DFT results

anticotunnite Mg2Si
functional: optB86b-vdW
remark: doubtful: it includes the strain energy of another functional's geometry
ΔHf: -0.13 eV/atom
experiment: Mg2Si (Fm-3m): formation enthalpy = -67 kJ/mol

tetragonal CaFeIrP2 (space group #119)
functional: HSE
remark: doubtful: it includes the strain energy of another functional's geometry
ΔHf: -0.67 eV/atom

LaPu2B6C3 (space group R-3m)
functional: GGA-PBEsol
remark: not the ground state
ΔHf: -0.48 eV/atom

monoclinic SiSTe (space group #14), 2D sheet, 1-layer-thick film
functional: vdW-DF-cx
remark: doubtful: it includes the strain energy of another functional's geometry
ΔHf: -0.27 eV/atom